In the lab, ZrOs (Pm-3m) shows a volume of 17.37 Å³/atom (diffraction). r²SCAN predicts that B2 ZrOs has a volume of 17.5 Å³ per atom. r²SCAN predicts that Ca2Ir2Zn in No. 71 (spin polarisation off) has a volume of 20.4 Å³ per atom.